Simulation summary

When CdGeP2 (I-42d) is measured, the band gap is 1.8 eV (0 K).
Q: What does HSE06 give for chalcopyrite cadmium germanium phosphide in I-42d, #122?
A: The theoretical least direct gap is 1.67 eV.

As measured, Er2S3 (P21/m) has a band gap of 2.58 eV (monoclinic, single crystal).
Task: estimate the CAM-B3LYP result for D-type erbium(III) sulfide (based on the r2SCAN crystal structure) (remark: 4f levels left out).
Answer: theoretical least direct gap 5.10 eV

Q: What does PBE give for Ni2SiO4 (nickel orthosilicate) in Fd-3m, #227?
A: The theoretical least direct gap is 1.32 eV.

Experimentally, CaZnOS (P63mc) has a band gap of 3.7 eV (experimental value quoted from Sambrook et al. 2007).
Task: estimate the B3LYP result for CaZnOS in P63mc (on the r2SCAN structure).
Answer: theoretical least direct gap 4.41 eV

Q: What does r2SCAN0 give for inverse spinel iron(II,III) oxide?
A: The theoretical least direct gap is 2.17 eV.

Task: estimate the PBE0 result for tetragonal lanthanum oxychloride in P4/nmm, #129.
Answer: theoretical least direct gap 6.50 eV

Q: What does HISS give for ZnAl2O4 spinel in Fd-3m (on the r2SCAN structure)?
A: The theoretical least direct gap is 7.13 eV.

In the lab, LiTaO3 (R3c) shows a smallest direct gap of 4.9 eV (298 K).
Task: estimate the HSE06 with spin-orbit coupling result for ferroelectric LiTaO3 in R3c (on the r2SCAN structure).
Answer: theoretical least direct gap 5.33 eV

As measured, MgWO4 (P2/c) has a band gap of 4.95 eV (77 K, excitation threshold of thermally stimulated luminescence).
Q: What does revPBE+D3 give for wolframite-type magnesium tungstate in P2/c, #13?
A: The theoretical least direct gap is 3.44 eV.

Experiment gives Mg2Sn (Fm-3m) a smallest direct gap of 1.2 eV.
Task: estimate the r2SCANh result for antifluorite Mg2Sn in Fm-3m.
Answer: theoretical least direct gap 2.42 eV

Task: estimate the HLE17 result for MnCuO2 in C2/m, #12 (r2SCAN+U relaxed structure).
Answer: theoretical least direct gap 0.91 eV

When ThOSe (P4/nmm) is measured, the band gap is 1.65 eV (single crystal, single-crystal optical absorption).
Task: estimate the HSE06 result for ThOSe in P4/nmm (on the r2SCAN structure).
Answer: theoretical least direct gap 1.61 eV

As measured, Nb3Se5Cl7 (P21/m) has a band gap of 1.49 eV (monoclinic, 300 K).
Task: estimate the PBE0 result for Nb3Se5Cl7 in P2_1/m, #11 (remark: it relaxed far from the starting structure).
Answer: theoretical least direct gap 2.99 eV

Q: What does PBE give for Bi2Ba3TeO9 in P-3c1, #165?
A: The theoretical least direct gap is 2.20 eV.

Task: estimate the PBE0 result for KSi2P3 in C2/c, #15 (based on the r2SCAN crystal structure).
Answer: theoretical least direct gap 2.46 eV

Q: What does LDA give for perovskite rubidium manganese fluoride?
A: The theoretical least direct gap is 2.36 eV.

Task: estimate the HSE06, corrected for spin-orbit coupling result for orthorhombic zinc monoantimonide.
Answer: theoretical least direct gap 0.93 eV

Task: estimate the vdW-DF3-opt2 result for CoF2 in P42/mnm.
Answer: theoretical least direct gap 0.47 eV

Q: What does CAM-B3LYP give for Ba2BiInS5 in Cmc21 (on the r2SCAN+rVV10 structure)?
A: The theoretical least direct gap is 5.35 eV.

Experimentally, HgIn2S4 (Fd-3m) has a smallest direct gap of 1.75 eV (optical reflection).
Task: estimate the SCAN result for HgIn2S4 in Fd-3m.
Answer: theoretical least direct gap 1.10 eV

Task: estimate the evGW0 result for marcasite-type RuP2 in Pnnm (on the r2SCAN structure).
Answer: theoretical least direct gap 1.41 eV

In experiments on MgTi2O5 (Cmcm), the band gap is 3.4 eV (pseudobrookite).
Task: estimate the optB86b-vdW result for karrooite (magnesium dititanate) in Cmcm, #63.
Answer: theoretical least direct gap 2.86 eV

In experiments on CdS (P63mc), the band gap is 2.4 eV (295 K).
Task: estimate the G0W0 from PBE result for wurtzite cadmium sulfide in P6_3mc, #186 (after r2SCAN+rVV10 structural relaxation).
Answer: theoretical least direct gap 2.22 eV

Q: What does B3LYP give for MgTe2O5 in Pbcn, #60?
A: The theoretical least direct gap is 3.88 eV.

Measurements on PbWO4 (I41/a) find an optical gap of 4.3 eV (exciton peak from polarized reflectivity).
Task: estimate the HSE06 with spin-orbit coupling result for scheelite-type lead tungstate in I4_1/a, #88 (based on the r2SCAN crystal structure).
Answer: theoretical least direct gap 4.29 eV

Q: What does r2SCAN0 give for PbCsI2Br in Pnma, #62 (after r2SCAN+rVV10 structural relaxation)?
A: The theoretical least direct gap is 3.23 eV.

Q: What does HSE06+D3 give for half-Heusler SnPtTi?
A: The theoretical least direct gap is 2.32 eV.

Experiment gives Li2ZnSnSe4 (Pc) a band gap of 1.87 eV (monoclinic).
Task: estimate the evGW0 result for Li2ZnSnSe4 in Pc (on the r2SCAN structure).
Answer: theoretical least direct gap 3.29 eV

Q: What does HSE06 with spin-orbit coupling give for Ba2ZnWO6 (barium zinc tungstate) in Fm-3m, #225 (based on the r2SCAN crystal structure)?
A: The theoretical least direct gap is 4.54 eV.

As measured, Sn4Ba8S15 (Pca21) has a band gap of 2.31 eV (orthorhombic).
Q: What does r2SCANh give for Sn4Ba8S15 in Pca2_1, #29 (after r2SCAN+rVV10 structural relaxation)?
A: The theoretical least direct gap is 2.91 eV.

Q: What does G0W0 from HSE06 give for Ba6BiB3S12 in P21/c (on the r2SCAN+rVV10 structure)?
A: The theoretical least direct gap is 4.21 eV.

Task: estimate the B3LYP result for VAgCs2S4 in Fddd, #70 (after r2SCAN+rVV10 structural relaxation).
Answer: theoretical least direct gap 2.97 eV